Calculated properties

Formula, Space group, System, Theory, Remark, Result, expt.
InAl2GaO6, R3, "(0001)-plane biaxial strain: +3%, cell clamped out of plane", DFT-PBE, -, lowest optical phonon at the zone centre (negative if imaginary) 141.7 cm⁻¹; mean electronic relative permittivity 4.222; long-wavelength refractive index (mean over directions) 2.055; birefringence (extraordinary less ordinary index) -0.062, -
MoP, Fm-3m, -, DFT-PBEsol, -, density of states within about 0.2 eV of the Fermi level 1.220 states/eV per atom; energy relative to the WC type structure 692.1 meV/atom, -
chalcopyrite AgAlS2, I-42d, -, PET-OMAD-S (machine-learned potential), -, volume 20.7 Å³ per atom, volume = 20.80 Å³/atom (diffraction)
cubic SrHfO3, -, under 5 GPa pressure, GW (G0W0@PBE), -, calculated smallest direct gap 5.772 eV, "SrHfO3 (Pnma): band gap = 6.1 eV (film, spectroscopic ellipsometry)"
IrNi3GeSi3, Pm, -, DFT-PBE, doubtful: it includes the strain energy of another functional's geometry, formation energy -0.49 eV per atom, -
K2NiF4-type K2MnF4, -, "(001) biaxial strain, ε = -0.5%", DFT-PBEsol, -, net magnetic moment 0.00 μB per atom, -
MgZnSe2, R-3m, -1% uniaxial strain along [0001], DFT-PBE, -, volume 20.0 Å³ per atom, -
GaVO2Se2, P-6m2, -, DFT (LDA), doubtful, density of states within about 0.2 eV of the Fermi level 0.485 states/eV per atom, -